DFT results

Within LC-ωPBE, In2Sc3N5 (C2/m) (on the lattice of Y2Sc3N5) (remark: without LO-TO splitting) is found to have a highest zone-center phonon of 589 cm⁻¹.
Mg2Zn2SeTe3 (R3m) (uniaxial [11-20] strain of +2%) was studied in HSE06, where its volume equals 30 Å³ per atom.
In2PdNi (P4/mmm) was studied in PET-OMAD-S (machine-learned potential), where its volume equals 16 Å³ per atom.
Within PBEsol, Zn2MgSe3 (P-4m2) is found to have a formation energy of -0.8 eV per atom.
rock-salt stannous telluride (Fm-3m) (uniaxial [110] strain of +3%) was studied in BEEF-vdW, where its volume equals 35 Å³ per atom. When unstrained SnTe (Fm-3m) is measured, the volume is 31.55 Å³/atom (diffraction).
BeMgGe2As4 (I-4) (in the unit cell of MgBeGe2P4) was studied in PBEsol, where its computed smallest direct gap equals 0.822 eV.
Within r²SCAN, CuAuSr2As2 (P-6m2) is found to have a volume of 24 Å³ per atom.
FrPtF6 (R-3m) was studied in PET-MAD-S 1.6 (machine-learned potential) (remark: doubtful: it relaxed to a cell whose proportions differ from the given one's by over 8%; without LO-TO splitting), where its highest zone-center phonon equals 629 cm⁻¹.
Within r²SCAN, SnAg2MgSe4 (I-42m) is found to have a lattice constant a of 5.940 Å, a lattice constant c of 12.43 Å, a density of 5.107 g/cm³ and a mean distance to the nearest neighbour of 2.587 Å.
ZnMnO2 (P-4m2) was studied in MS1, where its computed band gap equals 0.0 eV.
Zr3C2 (P-3m1) (+1.5% biaxial strain in the (11-20) plane) was studied in PBEsol, where its lowest optical phonon at the zone centre (negative if imaginary) equals 119.4 cm⁻¹.
Within rVV10, B2Cl3I3 (Pm) (at 1.5 GPa) is found to have a volume of 29 Å³ per atom.